Formula, Symmetry, System, Functional, Remark, Result, experiment
W2Ti4C5Si, P3m1, -, PET-OMat-S (machine-learned potential), doubtful: the cell is unstable against strain in DFT, c44 17.54 GPa; ν_VRH 0.365, -
tetragonal Ni2BaP4, -, -, HSE06, -, electronic DOS in a window of about ±0.2 eV centered on the Fermi energy 0.283 states/eV per atom, -
orthorhombic AlScMgS4, Imma, -, PBEsol, -, polycrystalline transverse sound velocity 3.673 km/s; θD from elastic constants 452.9 K, -
Li2ZnGeSe4, I-42m, -, r2SCAN, -, ΔHf -0.89 eV atom⁻¹, -
trigonal MgCO3, P321, +2% uniaxial strain along [0001], PBEsol, -, lowest optical-branch frequency at the BZ center (negative for an imaginary mode) 123.5 1/cm; isotropic average of the lattice thermal conductivity tensor at room temperature 8.191 W/m·K; κ_lat ⊥ c at room temperature 8.598 W/m·K; lattice thermal conductivity κL along c at room temperature 7.378 W/m·K; orientation-averaged phonon thermal conductivity at room temperature for isotopically pure material 8.266 W/m·K, "unstrained MgCO3 (magnesite, R-3c): thermal conductivity 5.83 W/(m K) (polycrystal, 298 K, average over crystal orientations), thermal conductivity 5.83 W/(m K) (polycrystal, 298 K)"
infinite-layer CuSrO2, P4/mmm, +6.75% shear strain between [110] and [001], vdW-DF-cx, without LO-TO splitting, highest optical phonon frequency at Γ 513 1/cm, "unstrained CuSrO2 (Cmcm): highest zone-centre phonon 580 cm⁻¹ (single crystal, polarized far-infrared reflectivity fit)"
InSbF6, C2/m, +1.5% shear strain between [100] and [010], r2SCAN, without LO-TO splitting, highest optical phonon frequency at Γ 549 1/cm, -
Pd3In, Pm-3m, -, optB86b-vdW, -, mean atomic volume 16.0 Å³/atom, -
orthorhombic Zn3Se2Te, Pmm2, -, M05, -, calculated bandgap 2.91 eV, -
monoclinic Ag2Pt3Pd3, P2/m, -, EAM (force field), -, incompressibility 194 GPa, -
tetragonal Ag2TeBr4I2, I4/m, -, HSE06, -, calculated lowest direct bandgap 1.295 eV, -
Nb2FePtSn2, I-42d, -3% biaxial strain in the (100) plane, HSE06, -, calculated lowest direct bandgap 1.199 eV; elastic strain energy 34.12 meV per atom; half-trace of the in-plane stress tensor (compression negative) -10.05 GPa, -
Zn3Sb6Se2S, Cm, -, PET-MAD-S 1.6+D3(BJ) (machine-learned potential), -, ΔHf -0.33 eV atom⁻¹, -
gurimite (V2Ba3O8), -, -0.75% uniaxial strain along [1-100], r2SCAN, without LO-TO splitting, highest optical phonon frequency at Γ 872 1/cm, -
MgV2I6, C2/m, -, r2SCAN+D3(BJ), -, ⟨d⟩ from the I site to its 3 NNs 2.869 Å, -
tetragonal Pd2ZrIn, P4/mmm, -, LDA+SOC, -, electronic DOS in a window of about ±0.2 eV centered on the Fermi energy 0.620 states/eV per atom; average Fermi velocity 3.692 10⁵ m/s, -